Computed values

Task: estimate the LDA result for In2YN3 [Immm, orthorhombic] (remark: doubtful: the gap is so narrow that the bands may be inverted).
Answer: reciprocal of the direction-averaged inverse hole effective mass 0.452 m0

Q: What does GW (G0W0@PBE) give for TiO2 [P4_2/nmc, tetragonal] (at the lattice parameters of HfO2)?
A: The theoretical electronic band gap is 2.9 eV.
Measurements on unstrained TiO2 (tetragonal) find a band gap of 3.1 eV.

Q: What does r²SCAN give for AgLaSe2 [P2_12_12_1, orthorhombic]?
A: The reciprocal of the direction-averaged inverse hole effective mass is 0.731 m0.

Q: What does LDA give for VN [P63/mmc] (started as NiAs type) (remark: doubtful: it includes the strain energy of another functional's geometry)?
A: The energy per atom referenced to the P63/mmc structure is 43.43 meV atom⁻¹.

Task: estimate the rSCAN result for a 2D slab of Ti2Hf2S4TeSe3 (uniaxial Δa/a0 = +1.5%, with a the shortest lattice vector) (remark: doubtful).
Answer: electron affinity 5.5 eV

Task: estimate the GGA-PBEsol result for PdMgO2 [R-3m, rhombohedral] (at the lattice parameters of MgNiO2) (remark: without LO-TO splitting).
Answer: ω_max(Γ) 573 1/cm

Q: What does r²SCAN give for ferroelectric TaLiO3?
A: The atomic volume is 11 Å^3/atom.
As measured, it has a volume of 10.56 Å³/atom (diffraction).

Q: What does MACE-MPA-0 (machine-learned potential) give for SrMgNb2O6 [P4/mmm]?
A: The formation energy from the elements is -2.6 eV/atom.

Q: What does r2SCAN+rVV10 give for rock-salt LaN [Fm-3m] (+2.4% uniaxial strain along [001])?
A: The strain energy is 5.597 meV atom⁻¹ and the uniaxial stress (tension positive) is 3.946 GPa.

Q: What does rev-vdW-DF2 give for ordered AlSe0.875S0.125 [Pm, monoclinic]?
A: The atomic volume is 25 Å^3/atom.

Q: What does GGA-PBEsol give for a 2D slab of ordered GeS0.5Se0.5 (+1% equibiaxial in-plane strain) (remark: doubtful)?
A: The effective mass of electrons is 0.20 m0.

Q: What does SCAN give for Hf3Ta5Si8 [Pm]?
A: The electronic density of states near the Fermi level (within about 0.4 eV) is 0.450 states/eV per atom.

Task: estimate the GGA-PBEsol result for MnPtNi6 [Fm-3m].
Answer: formation energy from the elements -0.1 eV/atom

Task: estimate the GGA-PBE result for Mo2Nb [Fmmm, orthorhombic].
Answer: unit-cell parameter a 3.205 Å, unit-cell edge length b 4.565 Å, c-axis lattice parameter 13.51 Å, density 9.570 g/cm^3 and average nearest-neighbor distance ⟨dNN⟩ 2.730 Å

Task: estimate the RPBE result for a 2D slab of WTe2.
Answer: average in-plane Young's modulus of the sheet 81.05 N/m

Q: What does GGA-PBEsol give for rock-salt AgCl [Fm-3m]?
A: The G_VRH is 7.73 GPa, the isotropic Young's modulus in the Voigt–Reuss–Hill (VRH) scheme is 22.19 GPa, the C11 is 77.86 GPa, the C12 is 46.68 GPa and the C44 is 4.63 GPa.
As measured, AgCl (Fm-3m) has a shear modulus of 8.1 GPa (rocksalt), a Young's modulus of 20 GPa, a C11 of 59.65 GPa (single crystal, 300 K), a C12 of 36.1 GPa (cubic, single crystal, 298 K) and a C44 of 6.25 GPa (NaCl structure, single crystal, 298 K).

Task: estimate the PBE+D2 result for NaCl-type LiH (-1.2% biaxial strain parallel to (111)).
Answer: strain energy 0.989 meV atom⁻¹ and mean in-plane stress (negative in compression) -1.936 GPa

Q: What does GGA-PBEsol give for PbCa3 [Pm-3m, cubic] (uniaxial strain ε = +1.6% along [001])?
A: The density is 4.331 g/cm^3, the average nearest-neighbor distance ⟨dNN⟩ is 3.518 Å, the shortest Pb–neighbor distance in the first coordination shell is 3.518 Å, the maximum first-shell bond length around lead is 3.552 Å and the strain averaged over the two transverse directions is -0.349 %.

Q: What does GFN1-xTB (tight binding) give for ScGa3O6 [R3, rhombohedral] (at the lattice parameters of Ga3AlO6)?
A: The G_VRH is 32.71 GPa, the isotropic Young's modulus in the Voigt–Reuss–Hill (VRH) scheme is 89.45 GPa, the C11 is 207.6 GPa, the C12 is 98.17 GPa, the C13 is 54.78 GPa and the C33 is 188.8 GPa.

Q: What does GGA-PBE give for Mo3NiB3 [Cmcm]?
A: The total magnetic moment per atom is 0.0 μ_B/atom.

Task: estimate the LDA result for Al3B3N5P [P-6m2, hexagonal] (remark: doubtful: it includes the strain energy of another functional's geometry).
Answer: formation energy from the elements -0.6 eV/atom

Task: estimate the r2SCAN+D3(BJ) result for NbOCl3 [P4_2/mnm, tetragonal] (-3.6% biaxial strain parallel to (001)).
Answer: atomic volume 21 Å^3/atom
In experiments on unstrained NbOCl3 (P42/mnm), the volume is 23.40 Å³/atom (diffraction).

Task: estimate the GFN1-xTB (tight binding) result for corundum-type Ti2O3 (+2% biaxial strain in (10-10), no Poisson relaxation).
Answer: theoretical electronic band gap 0.0 eV
In experiments on unstrained Ti2O3 (α, R-3c), the band gap is 0.1 eV (approximate value).

Q: What does PET-MAD-S 1.6 (machine-learned potential) give for WNb3O8 [P2/m, monoclinic]?
A: The atomic volume is 12 Å^3/atom.

Task: estimate the PET-MAD-S 1.6 (machine-learned potential) result for Cd3Na [Pm-3m, cubic].
Answer: min. optical phonon freq. at Γ (imag. as negative) 66.89 1/cm

Q: What does vdW-DF-C09 give for Ba2CaWO6 [I4/m]?
A: The atomic volume is 15 Å^3/atom.
As measured, it has a volume of 14.81 Å³/atom (diffraction).

Task: estimate the GGA-PBEsol result for In3GaSbBi3 [Pmm2] (-1% uniaxial strain along [100]) (remark: doubtful).
Answer: electronic density of states near the Fermi level (within about 0.2 eV) 0.294 states/eV per atom

Task: estimate the GGA-PBEsol result for Nb2TaCN2 [Immm, orthorhombic] (+3% biaxial strain in (001), no Poisson relaxation).
Answer: theoretical electronic band gap 0.0 eV

Q: What does r²SCAN give for Sn2Cu5Ag [Pmm2, orthorhombic] (-0.8% biaxial strain parallel to (001)) (remark: doubtful: the k-mesh, or the interpolation on it, may be too coarse)?
A: The strain energy is 0.944 meV atom⁻¹.

Task: estimate the PBE+D3(BJ) result for InBr3 [R-3c].
Answer: effective mass of electrons 0.31 m0

Task: estimate the PET-OMAD-S (machine-learned potential) result for ordered Ga0.75Al0.25N [Pmc2_1, orthorhombic] (uniaxial strain ε = -3% along [100]).
Answer: strain energy 9.233 meV atom⁻¹ and uniaxial stress (tension positive) -8.857 GPa

Task: estimate the GGA-PBE result for PdTiSi4 [Amm2, orthorhombic] (remark: doubtful: it includes the strain energy of another functional's geometry).
Answer: formation energy from the elements -0.2 eV/atom